Simulation summary

* ferroelectric LiNbO3 (R3c): MS-B86bl volume 11 Å³/atom [experimental value: volume 10.62 Å³/atom (293 K, diffraction)]